DFT results

[DFT (PBEsol)] HgMgS2 in P3m1, +2.25% uniaxial strain along [1-100]: volume = 24.1 Å³/atom
[HSE06 hybrid DFT] L21 GaNi2V: volume = 11.8 Å³/atom; vs experiment: volume 12.23 Å³/atom (diffraction)
[r2SCAN+D4] ZnCdCa2Se4 in Amm2: volume = 29.9 Å³/atom
[PET-MAD-S 1.6 (machine-learned potential)] HfCaSe3 in P-1: volume = 26.9 Å³/atom
[r2SCAN+SOC] Mo5Ti in Cmmm: volume = 15.6 Å³/atom
[r2SCAN+SOC] La6P4TeSe in C2/m: volume = 29.0 Å³/atom
[DFT (PBEsol)] KBr3 (potassium tribromide) in R-3m: volume = 46.2 Å³/atom
[HISS] AlTaO4 (aluminum tantalate) in Cmmm: volume = 10.2 Å³/atom; vs experiment: AlTaO4 (C2/m): volume 11.73 Å³/atom (diffraction)
[DFT (PBEsol)] Y4Ir2AgAuC2 in I4/mmm: volume = 18.8 Å³/atom
[AM05] LiNiBr4 in I-4: volume = 30.6 Å³/atom
[SevenNet-l3i5 (machine-learned potential)] PbZr3Ba4O12 in Im-3m, +0.8% uniaxial strain along [111]: volume = 15.7 Å³/atom
[SOGGA] Bi2Mg4AsPO12 in Amm2, at 3 GPa: volume = 12.2 Å³/atom
[MACE-MPA-0 (machine-learned potential)] Ag2La2Ba2SeS5 in Cm: volume = 27.4 Å³/atom
[r2SCAN meta-GGA] Be3Zn2MgAs3H3 in R3: volume = 13.3 Å³/atom
[SOGGA] InP (indium phosphide) in I4/m, at 1 GPa: volume = 20.3 Å³/atom; vs experiment: InP (F-43m) at ambient pressure: volume 25.27 Å³/atom (diffraction)
[r2SCAN+rVV10] Sn2Ge2S2TeSe in Pm: volume = 25.5 Å³/atom
[HSE06 hybrid DFT] Heusler AlCo2Ta, -0.75% uniaxial strain along [110]: volume = 13.0 Å³/atom
[MACE-MPA-0 (machine-learned potential)] Sn3Si4C3 in Cm: volume = 16.8 Å³/atom
[DFT (PBEsol)] SnGe3Pb8 in P3m1: volume = 35.8 Å³/atom
[r2SCAN meta-GGA] Hg3Mg2Se3Te2 in R3m, +1.5% biaxial strain in the (0001) plane: volume = 31.3 Å³/atom
[PET-OMat-S (machine-learned potential)] PdNiCa in Imma: volume = 17.3 Å³/atom
[TM] In2MgGeN4 in I-42m: volume = 13.6 Å³/atom
[r2SCAN meta-GGA] Pb3SSeTe in I4mm: volume = 31.0 Å³/atom
[r2SCAN meta-GGA] HgAg2Se4 in I4_1/a: volume = 23.7 Å³/atom